Computed values

| compound | space group | system | theory | remark | result | experiment |
|---|---|---|---|---|---|---|
| CoPtF6 | P-31c | - | HISS | - | largest on-site spin moment 2.737 μ_B | - |
| VHf2SeS5 | Cm | at 3 GPa | HSE | - | largest on-site spin moment 1.090 μ_B | - |
| Rb4IrO4 | C2/m | - | mBEEF | - | largest on-site spin moment 1.621 μ_B | - |
| CaTiF5 | Immm | - | GGA-PBEsol | not the ground state; doubtful: it relaxed to a cell whose proportions differ from the given one's by over 8% | largest on-site spin moment 0.625 μ_B | - |
| Fe3Pd4Si | I4/mmm | - | AM05 | not the ground state | largest on-site spin moment 2.929 μ_B | - |
| TlNiScF6 | P312 | - | HSE | - | largest on-site spin moment 1.789 μ_B | - |
| EuHCl | P4/nmm | +1% uniaxial strain along [110], other dimensions held | HSE | - | largest on-site spin moment 6.819 μ_B | - |
| MgV2O5 | Cmcm | - | B1WC | - | largest on-site spin moment 1.012 μ_B | - |
| LuNi2TaO6 | R3 | - | PBEsol+U | - | largest on-site spin moment 1.769 μ_B | - |
| FeSbO4 | C2 | - | mBEEF | - | largest on-site spin moment 4.027 μ_B | - |
| Cs2LiCrBr6 | P-3m1 | spins parallel | HSE | - | largest on-site spin moment 3.023 μ_B | - |
| Ag3Mn3VS8 | R-3m | -0.75% biaxial strain in the (0001) plane | HSE | - | largest on-site spin moment 3.924 μ_B | - |
| ScNiO3 | Pnma | - | r²SCAN | - | largest on-site spin moment 0.919 μ_B | - |
| V4Nb2MoWSe16 | Amm2 | - | rVV10 | - | largest on-site spin moment 0.981 μ_B | - |
| InCrBF6 | P1 | spins up-up-down | GGA-PBEsol | - | largest on-site spin moment 3.573 μ_B; relative energy (ferromagnetic start = 0) -0.075 meV per Cr atom | - |
| Hf2TiCrN4 | Pmm2 | -1.6% biaxial strain in the (100) plane | HSE | - | largest on-site spin moment 2.831 μ_B | - |
| Ni2VPO7 | Cm | spins 120° spiral | HSE | - | largest on-site spin moment 1.738 μ_B; relative energy E_rel (ferromagnetic start = 0) 0.037 meV per Ni atom | - |
| NaMnBi | P4/nmm | - | TASK | - | largest on-site spin moment 4.432 μ_B | ordered moment = 4.5 μB (powder, for Mn, 16 K, neutron diffraction) |
| BaPbMnO4 | Fmm2 | on the lattice of BaCaMnO4 | HSE | - | largest on-site spin moment 2.848 μ_B | - |
| CrNiF6 | R-3 | - | LDA+U | - | largest on-site spin moment 1.916 μ_B | - |
| NpOSe | P4/nmm | +2.4% uniaxial strain along [100] | TASK | - | largest on-site spin moment 3.373 μ_B | - |
| ErNiAs | F-43m | - | HSEsol | - | largest on-site spin moment 3.004 μ_B | - |
| BiFe2F9 | P321 | on the lattice of BiCo2F9 | optB88-vdW | - | largest on-site spin moment 4.181 μ_B | - |
| BaCaCo2O8 | C2 | on the lattice of BaCaIr2O8 | HSE | - | largest on-site spin moment 1.526 μ_B | - |
| SrV10O15 | Cmce | - | r²SCAN | - | largest on-site spin moment 1.714 μ_B | - |
| Mn2P2O7 | C2/m | on the lattice of Co2P2O7 | LDA | - | largest on-site spin moment 4.534 μ_B | - |
| VMo2O8 | P-3m1 | - | HSE12s | - | largest on-site spin moment 0.979 μ_B | - |
| CsK2RhO2 | I4/mmm | - | mBJ | - | largest on-site spin moment 1.435 μ_B | - |
| Ca2ScRuO6 | C2/m | - | r²SCAN | - | largest on-site spin moment 2.060 μ_B | - |
| 2H-CuCrO2 | - | +1.5% biaxial strain in the (0001) plane | GGA-PBEsol | - | largest on-site spin moment 2.833 μ_B; magnetocrystalline anisotropy energy E_MCA (positive favors an easy axis) 0.015 meV per atom; Ku 0.226 MJ/m³; orbital magnetic moment of the most magnetic element -0.031 μ_B; E_strain 3.410 meV per atom; average in-plane stress (tensile positive) 3.628 GPa | CuCrO2 (R-3m): ordered moment = 2.8 μB (for Cr, give or take 0.2, the largest moment of an elliptical helix, at 5 K, by neutron diffraction, on a single crystal) |
| perovskite KNiF3 | - | +1.5% biaxial strain in the (001) plane, other dimensions held | TPSS | - | largest on-site spin moment 1.618 μ_B | unstrained KNiF3 (perovskite, Pm-3m): ordered moment = 2.2 μB (for Ni) |
| Mg2Cr2O7 | C2/m | spins parallel | GAM | - | largest on-site spin moment 1.116 μ_B | - |